Within optB86b-vdW, WMoS2Te2 in P3m1 is found to have a formation energy per atom of -0.51 eV/atom.
ZrCrN2 in R-3m was studied in r2SCAN (remark: doubtful: it includes the strain energy of another functional's geometry), where its formation energy per atom equals -1.33 eV/atom.
Within PBE+D3(BJ), AlTaTe4 in P-6m2 is found to have a formation energy per atom of -0.18 eV/atom.
Within PW91, an atomically thin sheet of CaMg2Cl6 (remark: doubtful: it includes the strain energy of another functional's geometry) is found to have a formation energy per atom of -2.11 eV/atom.
TlCdI3 in Cmcm was studied in PBE, where its formation energy per atom equals -0.71 eV/atom.
Cs2MnCoI6 in P-3m1 was studied in PBEsol (remark: doubtful: it includes the strain energy of another functional's geometry), where its formation energy per atom equals -1.04 eV/atom.
Within PET-OMAD-S (machine-learned potential), Ga2CS in P3m1 is found to have a formation energy per atom of -0.06 eV/atom.
Within PET-MAD-S 1.6 (machine-learned potential), Al4SbAs3 in P-43m is found to have a formation energy per atom of -0.50 eV/atom.
Pb2HgSeTe2 in P3m1 was studied in PBE (remark: doubtful: it includes the strain energy of another functional's geometry), where its formation energy per atom equals -0.24 eV/atom.
CoAl in P-6m2 was studied in r²SCAN+rVV10, where its formation energy per atom equals -0.27 eV/atom. When CoAl (Pm-3m) is measured, the formation enthalpy is -110 kJ/mol (thermochemical measurement).
cubic GeTe in Fm-3m was studied in PBE, where its formation energy per atom equals -0.08 eV/atom. Experiment gives GeTe (R3m) a formation enthalpy of -49.5 kJ/mol (powder, 298 K).
Within WC, PbZnTe2 in R-3m (remark: doubtful: it includes the strain energy of another functional's geometry) is found to have a formation energy per atom of -0.22 eV/atom.